Computed values

Crystal  Symmetry  System  Theory  Remark  Result  experiment
trigonal NiCu3In2 intermetallic  P-3m1, trigonal  -  DFT (PBEsol)  -  average DOS within approximately ±0.2 eV of the Fermi level 0.309 states/eV per atom; modulus of rigidity (Hill average) 31.33 GPa; Young's modulus (Voigt–Reuss–Hill average) 87.14 GPa; C11 213.0 GPa; C12 116.4 GPa; C13 80.54 GPa  -
La3FeSb  P4mm  -  HSEsol  -  average DOS within approximately ±0.2 eV of the Fermi level 0.652 states/eV per atom  -
tetragonal Pd2PtSn intermetallic  P4/mmm, tetragonal  -  rVV10  -  average DOS within approximately ±0.2 eV of the Fermi level 0.257 states/eV per atom; avg. Fermi velocity vF 2.799 10⁵ m/s; modulus of rigidity (Hill average) 57.04 GPa; Young's modulus (Voigt–Reuss–Hill average) 152.6 GPa; C11 212.4 GPa; C12 136.8 GPa  -
HfRhNiCu  Pmmm  +1.6% biaxial strain in the (001) plane  GAM  -  average DOS within approximately ±0.2 eV of the Fermi level 0.309 states/eV per atom; avg. Fermi velocity vF 2.996 10⁵ m/s; average in-plane stress (tensile positive) 3.472 GPa  -
orthorhombic CoNiAgIr intermetallic  Pmm2, orthorhombic  -  optB88-vdW  -  average DOS within approximately ±0.2 eV of the Fermi level 1.426 states/eV per atom; avg. Fermi velocity vF 2.050 10⁵ m/s; spin polarization near the Fermi level -42.08 %; maximum spin magnetic moment on a single atom 1.619 μ_B  -
hexagonal MgLaZn intermetallic  P-62m, hexagonal  -  r²SCAN+SOC  -  average DOS within approximately ±0.2 eV of the Fermi level 0.805 states/eV per atom  -
orthorhombic SrPtBi2 intermetallic  Cmmm, orthorhombic  -  HISS  -  average DOS within approximately ±0.2 eV of the Fermi level 0.138 states/eV per atom; modulus of rigidity (Hill average) 20.03 GPa; Young's modulus (Voigt–Reuss–Hill average) 53.50 GPa; Voigt-Reuss-Hill Poisson ratio ν_VRH 0.336; speed of sound (longitudinal, polycrystalline) 2.863 km s⁻¹; aggregate shear-wave velocity VS 1.423 km s⁻¹  -
tetragonal CaCuAl intermetallic  I4/mmm, tetragonal  -  LDA (VWN)  -  average DOS within approximately ±0.2 eV of the Fermi level 0.369 states/eV per atom  -
cubic Nb6InSn intermetallic  Pm-3, cubic  -  r2SCAN meta-GGA  -  average DOS within approximately ±0.2 eV of the Fermi level 1.448 states/eV per atom  -
tetragonal Sr2Ag intermetallic  I4/mcm, tetragonal  -  HSE06 hybrid DFT  -  average DOS within approximately ±0.2 eV of the Fermi level 0.727 states/eV per atom  -
trigonal LaNi2As2 (lanthanum nickel arsenide)  P-3m1, trigonal  keeping the SrNi2As2 lattice  DFT (PBEsol)  -  average DOS within approximately ±0.2 eV of the Fermi level 0.669 states/eV per atom; Drude ħω_p (rms average over x, y and z) 4.030 eV; ab-plane unscreened plasma frequency 4.058 eV; Drude plasma energy ħω_p along the c axis 3.975 eV; orientation-averaged ρλ product 14.01 10⁻¹⁶ Ω m²; basal-plane ρλ 13.44 10⁻¹⁶ Ω m²  -
hexagonal BaPd5 intermetallic  P6/mmm, hexagonal  -  WC+SOC  -  average DOS within approximately ±0.2 eV of the Fermi level 0.943 states/eV per atom  -
3R-TaS2  -  under biaxial strain of +1% in the (0001) plane  r²SCAN+D3(BJ)  -  average DOS within approximately ±0.2 eV of the Fermi level 0.774 states/eV per atom; avg. Fermi velocity vF 2.593 10⁵ m/s; energy relative to the unstrained structure 3.346 meV per atom; average in-plane stress (tensile positive) 2.707 GPa  -
trigonal V2TaSiC4  P3m1, trigonal  +2% equibiaxial strain in (10-10), other strain components zero  DFT (PBEsol)  -  average DOS within approximately ±0.2 eV of the Fermi level 0.634 states/eV per atom; energy relative to the unstrained structure 13.83 meV per atom; average in-plane stress (tensile positive) 9.106 GPa  -
orthorhombic HfCuGa intermetallic  Immm, orthorhombic  -  HSE06 hybrid DFT  -  average DOS within approximately ±0.2 eV of the Fermi level 0.421 states/eV per atom  -
hexagonal NbIrLi intermetallic  P-62m, hexagonal  -  HSE06 hybrid DFT  doubtful  average DOS within approximately ±0.2 eV of the Fermi level 0.604 states/eV per atom  -
tetragonal Sc3Pd2Au intermetallic  P4/mmm, tetragonal  -  r2SCAN meta-GGA  -  average DOS within approximately ±0.2 eV of the Fermi level 0.650 states/eV per atom  -
rhombohedral Ta2RuAl3 intermetallic  R-3m, rhombohedral  -  HSE06 hybrid DFT  -  average DOS within approximately ±0.2 eV of the Fermi level 0.546 states/eV per atom; modulus of rigidity (Hill average) 113.2 GPa; Young's modulus (Voigt–Reuss–Hill average) 285.3 GPa; C11 322.9 GPa; C12 119.4 GPa; C13 131.9 GPa  -
A15 IrMo3  -  -  WC  -  average DOS within approximately ±0.2 eV of the Fermi level 1.199 states/eV per atom  -
cubic Nb3Ge (niobium germanide)  Pm-3m, cubic  -  DFT (PBEsol)  -  average DOS within approximately ±0.2 eV of the Fermi level 1.045 states/eV per atom; avg. Fermi velocity vF 3.572 10⁵ m/s; Drude ħω_p (rms average over x, y and z) 5.374 eV; orientation-averaged ρλ product 8.422 10⁻¹⁶ Ω m²  Nb3Ge (Pm-3n): plasma energy = 4 eV (film, far-infrared transmission)
tetragonal NbRu2Cu intermetallic  P4/mmm, tetragonal  -  HISS  -  average DOS within approximately ±0.2 eV of the Fermi level 0.476 states/eV per atom; avg. Fermi velocity vF 5.610 10⁵ m/s; modulus of rigidity (Hill average) 111.8 GPa; Young's modulus (Voigt–Reuss–Hill average) 294.5 GPa; C11 398.9 GPa; C12 142.5 GPa  -
cubic Ti3Sn intermetallic  Pm-3m, cubic  -  WC  -  average DOS within approximately ±0.2 eV of the Fermi level 1.474 states/eV per atom; avg. Fermi velocity vF 2.045 10⁵ m/s  -
orthorhombic CuAl7 intermetallic  Fmmm, orthorhombic  -  r²SCAN+SOC  -  average DOS within approximately ±0.2 eV of the Fermi level 0.322 states/eV per atom  -
cubic Nb3Au intermetallic  Pm-3n, cubic  +3% equibiaxial strain in (111), other strain components zero  r²SCAN+SOC  -  average DOS within approximately ±0.2 eV of the Fermi level 1.463 states/eV per atom; energy relative to the unstrained structure 38.53 meV per atom; average in-plane stress (tensile positive) 10.81 GPa  -
cubic AlIn3Se4 (aluminum indium selenide)  Pm-3m, cubic  keeping the AlIn3Te4 lattice  DFT-LDA  -  average DOS within approximately ±0.2 eV of the Fermi level 0.536 states/eV per atom  -
B2 FeCo  Pm-3m, cubic  under biaxial strain of +2.4% in the (110) plane  HSE06 hybrid DFT  -  average DOS within approximately ±0.2 eV of the Fermi level 0.121 states/eV per atom; spin polarization near the Fermi level 86.90 %; maximum spin magnetic moment on a single atom 3.360 μ_B; energy relative to the unstrained structure 15.03 meV per atom; average in-plane stress (tensile positive) 8.338 GPa  unstrained FeCo (Pm-3m): ordered moment = 2.9 μB (for Fe)
rhombohedral Zr2Cu3Si (zirconium copper silicide)  R-3m, rhombohedral  keeping the Zr2Rh3Si lattice  DFT-LDA  doubtful: a missing or small moment may come from starting with too little spin, or none  average DOS within approximately ±0.2 eV of the Fermi level 1.414 states/eV per atom; maximum spin magnetic moment on a single atom 0.000 μ_B  -
ScHfCuZn  P4mm  -  optB88-vdW  -  average DOS within approximately ±0.2 eV of the Fermi level 1.130 states/eV per atom  -
fluorite-type LuH2  Fm-3m  +4.5% shear strain between [001] and [110]  HISS  -  average DOS within approximately ±0.2 eV of the Fermi level 0.155 states/eV per atom; avg. Fermi velocity vF 9.028 10⁵ m/s; energy relative to the unstrained structure 5.796 meV per atom; τ 3.938 GPa  -
orthorhombic V2WSi6 (vanadium tungsten silicide)  C222, orthorhombic  -  DFT (PBEsol)  -  average DOS within approximately ±0.2 eV of the Fermi level 0.465 states/eV per atom; modulus of rigidity (Hill average) 163.9 GPa; Young's modulus (Voigt–Reuss–Hill average) 387.4 GPa; Voigt-Reuss-Hill Poisson ratio ν_VRH 0.182; speed of sound (longitudinal, polycrystalline) 8.014 km s⁻¹; aggregate shear-wave velocity VS 4.996 km s⁻¹  -
trigonal Mo3NbCN3  P3m1, trigonal  -  DFT (PBEsol)  -  average DOS within approximately ±0.2 eV of the Fermi level 0.320 states/eV per atom; modulus of rigidity (Hill average) 252.1 GPa; Young's modulus (Voigt–Reuss–Hill average) 615.4 GPa; C11 637.5 GPa; C12 197.7 GPa; C13 207.2 GPa  -
tetragonal CaLaPd intermetallic  I4mm, tetragonal  -  rSCAN  -  average DOS within approximately ±0.2 eV of the Fermi level 0.999 states/eV per atom; avg. Fermi velocity vF 3.265 10⁵ m/s  -